DFT results

Q: What does PBEsol on HSE06 bands + SOC give for trigonal GaSe3Y (space group P3m1)?
A: The isotropic average of the electron mobility at T = 300 K is 356.5 cm²/(V s), the basal-plane electron mobility at 300 K is 390.7 cm²/(V s), the electron mobility along the c axis at 300 K is 288.2 cm²/(V s), the directionally averaged hole mobility at 300 K is 33.26 cm²/(V s), the μh in the basal plane at 300 K is 46.14 cm²/(V s) and the c-axis hole mobility at 300 K is 7.486 cm²/(V s).

Q: What does PBEsol on HSE06 bands + SOC give for rhombohedral BeTe2Zn (space group R3m) (ε_biax = +1.2% in the (0001) plane)?
A: The isotropic average of the electron mobility at T = 300 K is 166.9 cm²/(V s), the mean electron mobility in the plane of strain at 300 K is 148.3 cm²/(V s), the out-of-plane electron mobility at 300 K under in-plane strain is 204.1 cm²/(V s), the directionally averaged hole mobility at 300 K is 198.9 cm²/(V s), the hole mobility at 300 K averaged over directions in the strained plane is 234.1 cm²/(V s) and the mobility of holes along the normal to the strained plane at T = 300 K is 128.6 cm²/(V s).

Task: estimate the PBEsol on HSE06 bands + SOC result for rocksalt CdS (ε_biax = -1% in the (001) plane).
Answer: isotropic average of the electron mobility at T = 300 K 197.0 cm²/(V s), mean electron mobility in the plane of strain at 300 K 189.8 cm²/(V s), out-of-plane electron mobility at 300 K under in-plane strain 211.6 cm²/(V s), directionally averaged hole mobility at 300 K 34.40 cm²/(V s), hole mobility at 300 K averaged over directions in the strained plane 49.04 cm²/(V s) and mobility of holes along the normal to the strained plane at T = 300 K 5.103 cm²/(V s)
Measurements on unstrained CdS (P63mc) find an electron mobility of 250 cm²/(V s) (295 K). Measurements on unstrained CdS (wurtzite, P63mc) find a hole mobility of 48 cm²/(V s).

Q: What does PBEsol on HSE06 bands + SOC give for cubic CaSnSr (space group F-43m)?
A: The isotropic average of the electron mobility at T = 300 K is 93.32 cm²/(V s).

Q: What does PBEsol on HSE06 bands + SOC give for rhombohedral Al2O3 (space group R3m) (ε_biax = -1.2% in the (10-10) plane)?
A: The isotropic average of the electron mobility at T = 300 K is 231.1 cm²/(V s), the mean electron mobility in the plane of strain at 300 K is 227.6 cm²/(V s) and the out-of-plane electron mobility at 300 K under in-plane strain is 238.2 cm²/(V s).
When unstrained Al2O3 (trigonal, R-3c) is measured, the electron mobility is 3 cm²/(V s).

Q: What does PBEsol on HSE06 bands + SOC give for rhombohedral ordered GeSe0.5Te0.5 (space group R3m) (ε_biax = +1% in the (0001) plane)?
A: The isotropic average of the electron mobility at T = 300 K is 231.4 cm²/(V s), the mean electron mobility in the plane of strain at 300 K is 205.1 cm²/(V s), the out-of-plane electron mobility at 300 K under in-plane strain is 284.2 cm²/(V s), the directionally averaged hole mobility at 300 K is 150.0 cm²/(V s), the hole mobility at 300 K averaged over directions in the strained plane is 179.8 cm²/(V s) and the mobility of holes along the normal to the strained plane at T = 300 K is 90.44 cm²/(V s).

Q: What does PBEsol on HSE06 bands + SOC give for zincblende CdSe (uniaxial [111] strain of +1.5%)?
A: The isotropic average of the electron mobility at T = 300 K is 762.2 cm²/(V s), the μe along the stress axis at 300 K is 775.7 cm²/(V s), the μn (⊥ stress, avg., 300 K) is 755.5 cm²/(V s), the directionally averaged hole mobility at 300 K is 52.02 cm²/(V s), the 300 K mobility of holes in the loading direction is 30.89 cm²/(V s) and the mean transverse hole mobility μh (⊥ loading axis, T = 300 K) is 62.59 cm²/(V s).
Experiment gives unstrained CdSe (zincblende, F-43m) a hole mobility of 10 cm²/(V s) (intrinsic). Experiment gives unstrained CdSe (β, F-43m) an electron mobility of 500 cm²/(V s) (single crystal, 300 K, largest measured, nearly pure).

Q: What does PBEsol on HSE06 bands + SOC give for tetragonal Si2Sn (space group I-4m2) (ε_biax = -2% in the (001) plane) (remark: doubtful)?
A: The isotropic average of the electron mobility at T = 300 K is 1064 cm²/(V s), the mean electron mobility in the plane of strain at 300 K is 865.6 cm²/(V s), the out-of-plane electron mobility at 300 K under in-plane strain is 1461 cm²/(V s) and the mobility of holes along the normal to the strained plane at T = 300 K is 5708 cm²/(V s).